Compound	Symmetry	Case	Functional	Remark	Result	measured
Ni8GeSi3	Pm	neutral Ni vacancy (site 6 of 8), 24-atom cell, from the pure elements	SevenNet-0 (machine-learned potential)	-	formation enthalpy 0.73 eV	-
Mg6AgIn intermetallic	P4/mmm	-	r²SCAN	-	calculated bandgap 0.00 eV	-
Ca2PdCd intermetallic	-	slab cut parallel to the (010) plane, approximately 8 Å thick, indexed in the ordered unit cell, with Sr on the outermost Ca sites	rVV10	-	electron work function 3.00 eV	-
1T-hafnium(IV) selenide	P-3m1	2D form, 1-layer slab	GGA-PBE	-	calculated bandgap 0.58 eV	bulk HfSe2 (CdI2 type, P-3m1): band gap = 1.13 eV (indirect, optical absorption)
TaNbO5 (tantalum niobium oxide)	Pmc21	neutral Nb-on-Ta antisite, vs. pure elements, 28 atoms/cell	GGA-PBEsol	doubtful: it includes the strain energy of another functional's geometry	formation enthalpy 0.63 eV	-
AgLiCl2	R-3m	(10-10) surface, 6.4 Å film	GGA-PBE	-	ionization energy 5.86 eV	-
AlBN2	P3m1	(11-20)-oriented surface, slab thickness = 5.7 Å	PBE0@PBE	-	calculated bandgap 4.26 eV	-
CdN2Si	R3m	(11-20)-oriented surface, slab thickness = 4.7 Å	WC	-	ionization energy 5.08 eV	-
indium monobismuthide	P4/nmm	-	GGA-PBE	-	volume 31.9 Å³ per atom	volume = 29.88 Å³/atom (diffraction)
InGaSSe	P3m1	-	PBE+D3(BJ)	-	cell parameter a 3.811 Å; lattice constant c 16.11 Å; calculated density 4.845 g/cc; average nearest-neighbor distance ⟨d_NN⟩ 2.510 Å; mean interlayer d-spacing 8.055 Å	-
HfCoNiSi2 (hafnium cobalt nickel silicide)	I-4m2	(100)-oriented surface, slab thickness = 7.5 Å	vdW-DF-cx	-	electronic density of states near the Fermi level (within about 0.2 eV) 0.788 states/eV per atom	-
ordered Ge0.625Si0.375	P3m1	neutral H interstitial defect, Ge-rich environment, 32 atoms per supercell	GGA-PBE	doubtful: it includes the strain energy of another functional's geometry	formation enthalpy 1.57 eV	-